First-principles data

orthorhombic NbSrNO$_{2}$ in Ima2 was studied in r²SCAN, where its computed VBM–CBM gap equals 1.88 eV. In the lab, NbSrNO2 (alloy, I4/mcm) shows a band gap of 1.9 eV (optical absorption edge).

Within r²SCAN+rVV10, CsGaS2 in R-3m (on the lattice of CsScS2) is found to have a computed VBM–CBM gap of 1.77 eV.

Within PBE0, rhombohedral GeSb$_{2}$Se$_{4}$ in R$\bar{3}$m is found to have a computed VBM–CBM gap of 0.98 eV.

Within HSE, orthorhombic ZnCaBaTe$_{3}$ in Cmcm (+6.75% shear deformation between [001] and [100]) is found to have a computed VBM–CBM gap of 1.99 eV.

Nb3Mo3AgAl in Pmm2 was studied in HSE, where its computed VBM–CBM gap equals 0.00 eV.

ZnBi2F8 in C2/m was studied in r²SCAN+rVV10, where its computed VBM–CBM gap equals 5.00 eV.

Within WC, cubic SnAg$_{3}$ in Pm$\bar{3}$m is found to have a computed VBM–CBM gap of 0.00 eV. Experiment gives SnAg3 (Pmmn) a band gap of 0 eV (a metal, no gap).

Within evGW0@r²SCAN, trigonal Al$_{2}$BP$_{3}$ in P3m1 ([0001] axis strained uniaxially by +1%) is found to have a computed VBM–CBM gap of 1.93 eV.

trigonal Cs$_{6}$OS$_{2}$ in P$\bar{3}$m1 was studied in HSE, where its computed VBM–CBM gap equals 3.04 eV.

Na3TeF in Pm-3m (-1.6% biaxial strain in the (001) plane) was studied in HSE12+SOC, where its computed VBM–CBM gap equals 3.50 eV.

cubic AlFe$_{2}$Ta in Fm$\bar{3}$m (same cell size and shape as VFe$_{2}$Al) was studied in HSE, where its computed VBM–CBM gap equals 1.52 eV.

Within HSE, Ti3ZnC in Pm-3m is found to have a computed VBM–CBM gap of 0.00 eV.

InAl3P4 in I4/mmm was studied in HSE, where its computed VBM–CBM gap equals 0.00 eV.

tetragonal AgAcOSe in P4/nmm (+1% (110) biaxial strain) was studied in HISS, where its computed VBM–CBM gap equals 2.36 eV.

Within HSE, ScAgS2 in P3m1 is found to have a computed VBM–CBM gap of 2.61 eV.

Within SCAN, hexagonal SnGe in P6$_{3}$mc ([0001] axis strained uniaxially by +1%) is found to have a computed VBM–CBM gap of 0.00 eV.

Within r²SCAN, KAgC2 in P4/mmm (-2.25% biaxial strain in the (110) plane, other dimensions held) is found to have a computed VBM–CBM gap of 2.42 eV.

SnPS3 in R-3 (-1% uniaxial strain along [11-20]) was studied in evGW0@PBEsol, where its computed VBM–CBM gap equals 2.26 eV.

Within r²SCAN, tetragonal BiBa$_{4}$Te$_{2}$Br in I4/mmm is found to have a computed VBM–CBM gap of 0.83 eV.

Within HSE, tetragonal W$_{3}$Si$_{4}$ in I4/mmm (+2.25% shear deformation between [110] and [001]) is found to have a computed VBM–CBM gap of 0.00 eV.

trigonal Cd$_{2}$ZnSTe$_{2}$ in P3m1 was studied in HSE, where its computed VBM–CBM gap equals 0.80 eV.

Within HSE, tetragonal TaLiN$_{2}$ in I$\bar{4}$2d is found to have a computed VBM–CBM gap of 3.02 eV.

Within HSE, anti-CdI2-type Ti$_{2}$O (+1.5% shear deformation between [11$\bar{2}$0] and [1$\bar{1}$00]) is found to have a computed VBM–CBM gap of 0.00 eV.

rhombohedral Cd$_{5}$PbTe$_{6}$ in R3 was studied in HSE, where its computed VBM–CBM gap equals 1.14 eV.